Compound	Symmetry	Case	Functional	Remark	Result	measured
VNb2	I4/mmm	on the lattice of VW2	HSE06	-	calculated band-gap energy 0.0 eV	-
NaLiNb2S4	P-3m1	-	LDA	-	harmonic mean of the directional hole effective masses 0.592 m_e; Voigt–Reuss–Hill shear modulus 60.30 GPa; polycrystalline Young's modulus (Hill) 148.1 GPa; single-crystal elastic constant C11 195.9 GPa; single-crystal elastic constant C12 55.93 GPa	-
BaMgAu2Zn	F222	-	PBEsol	-	lattice constant a 6.125 angstrom; b lattice parameter 6.149 angstrom; unit cell dimension c 12.27 angstrom; crystal density 8.925 g/cm³; mean nearest-neighbor separation 2.840 angstrom; average distance d_avg from Mg to the 4 nearest atoms 2.701 angstrom	-
MgHg3SeTe3	Amm2	-	HSE06	doubtful: it includes the strain energy of another functional's geometry	formation energy from the elements -0.5 eV/atom	-
Cd3Zn2S4Se	R3m	-	BEEF-vdW	-	volume 25 Å³ per atom	-
HfZrB4	P6/mmm	-	r2SCAN	-	formation energy from the elements -1.1 eV/atom	-
chalcostibite CuSbS2	-	-1.2% biaxial strain in the (100) plane	PBEsol	-	frequency of the lowest Γ-point optical mode (negative values denote imaginary frequencies) 30.81 cm^-1; lattice thermal conductivity at 300 K, averaged over x, y and z 3.700 W/(m K); lattice thermal conductivity (κ_xx + κ_yy + κ_zz)/3 at 300 K with one isotope per element 3.715 W/(m K)	unstrained CuSbS2 (Pnma): thermal conductivity 1.5 W/(m K) (300 K)
InNiSn	P4/nmm	-	MACE-MPA-0 (machine-learned potential)	-	bulk elastic modulus 70 GPa	-
KRbLaYTe3S	Pm	-	HISS	-	volume 36 Å³ per atom	-
Ca2AuAl7	P4mm	-	LDA	-	volume 20 Å³ per atom	-
BaPdAsO6	P312	-	HSE06	-	frequency of the lowest Γ-point optical mode (negative values denote imaginary frequencies) 84.16 cm^-1	-
C40 CrSi2	P6_222	+3% uniaxial strain along [11-20]	HSE06	-	mean lateral strain ε_lat -0.451 %	-
Al2S2Se	Cc	-	PBEsol	-	formation energy from the elements -1.0 eV/atom	-
B2Al2P3As	P3m1	-	LDA	doubtful	static k value 11	-
Ga3P2Sb	Imm2	-	DD-r²SCANH	-	calculated lowest direct band-gap energy E_dir 1.506 eV	Ga3P2Sb (alloy, F-43m): band gap 1.65 eV (film)
Mg2Cd4ZnS7	R3m	-	PBEsol	-	volume 23 Å³ per atom	-
TiS3	Cmcm	-	r²SCAN+D3(BJ)	without LO-TO splitting	maximum zone-center phonon frequency (no LO-TO splitting) 572 cm^-1	TiS3 (monoclinic, P21/m): highest zone-centre phonon 556 cm⁻¹ (300 K, Raman spectroscopy)
In2GaAlP4	Pm	-2% uniaxial strain along [010]	GFN1-xTB (tight binding)	without LO-TO splitting	maximum zone-center phonon frequency (no LO-TO splitting) 382 cm^-1	-
Au2Br3Cl	Pm	-	LDA	doubtful: it relaxed to a cell whose proportions differ from the given one's by over 8%	calculated band-gap energy 0.0 eV	-
Mn2Co	P-3m1	-	SevenNet-l3i5 (machine-learned potential)	doubtful	volume 11 Å³ per atom	-
Fe3N	P6322	-	r2SCAN	-	net magnetic moment μ 1.8 μB/atom	net moment 1.5 μB/atom
IrNiCu	I4mm	at 7.5 GPa	r2SCAN	-	density of states N(E) averaged over approximately E_F ± 0.2 eV 1.193 states/eV per atom; average electron speed at the Fermi level 2.829 10⁵ m/s	-
Ti3Mo3IrCu	R3	-	PBEsol	-	ρ(300 K) 88 μΩ cm	-
ScAlSn	Cmcm	-	HSE06	-	Debye temperature (elastic) 310.4 K	-
SrCuBiF	P4/nmm	-	MS-PBEl	-	calculated band-gap energy 0.0 eV	-
Hg3MgSSe3	Pm	-	HISS	-	electron effective mass m* 0.09 m_e	-
InAlGa2As4	Amm2	-	HSE06	-	calculated band-gap energy 1.1 eV	-
Au5SiP	P4/mmm	-	PBEsol	without LO-TO splitting	maximum zone-center phonon frequency (no LO-TO splitting) 219 cm^-1	-
NbPd4	I4/m	-1% biaxial strain in the (001) plane	PBEsol	-	density of states N(E) averaged over approximately E_F ± 0.2 eV 0.800 states/eV per atom; E_strain 2.220 meV per atom; mean in-plane stress (negative in compression) -2.325 GPa	-
Ti2CoAl3	P4/mmm	-	MACE-MPA-0 (machine-learned potential)	-	single-crystal elastic constant C44 128.3 GPa; Poisson's ratio ν_H in the Hill approximation 0.272; v_L (polycrystal) 7.545 km s⁻¹; speed of sound (shear waves, polycrystal) 4.225 km s⁻¹; Debye temperature (elastic) 572.4 K	-
Hf2CSb	P63/mmc	-	AM05	-	formation energy from the elements -0.8 eV/atom	-
RuPt	Pm-3m	-	r²SCAN+SOC	-	density of states N(E) averaged over approximately E_F ± 0.2 eV 1.482 states/eV per atom; average electron speed at the Fermi level 3.567 10⁵ m/s	-